DFT results

| formula | symmetry | case | measured | functional | remark | result |
|---|---|---|---|---|---|---|
| Ba3In2O6 | I4/mmm | uniaxially strained by +1% along [110] | unstrained Ba3In2O6 (I4/mmm): a = 4.187, c = 21.704 Å (diffraction) | DFT (r2SCAN) | - | lattice constant a 4.219 Å; lattice constant c 21.59 Å; density 6.374 g/cm³; mean distance to the nearest neighbour 2.254 Å; shortest distance from Ba to its first shell of neighbours 2.561 Å; longest distance from Ba to its first shell of neighbours 2.783 Å |
| TaNbPt2S6Se2 | Cm | -3% biaxial strain in the (001) plane | - | r²SCAN+D3(BJ) | without LO-TO splitting | highest zone-center phonon frequency 415 cm-1 |
| MoN2 | P63/mmc | at 5 GPa | - | DFT (PBEsol) | - | volume 9 Å³/atom |
| HfTa3C2As2 | P3m1 | - | - | MACE-MPA-0 (machine-learned potential) | without LO-TO splitting | highest zone-center phonon frequency 536 cm-1 |